DFT results

crystal, space group, case, theory, volume [Å³ per atom], observed
Rh2SrBaO6, P3m1, under biaxial strain of +2.4% in the (0001) plane, r2SCAN, 14.6, -
MnBaSb2, P4/nmm, -, PBEsol, 28.8, MnBaSb2 (I4/mmm): volume = 31.22 Å³/atom (diffraction)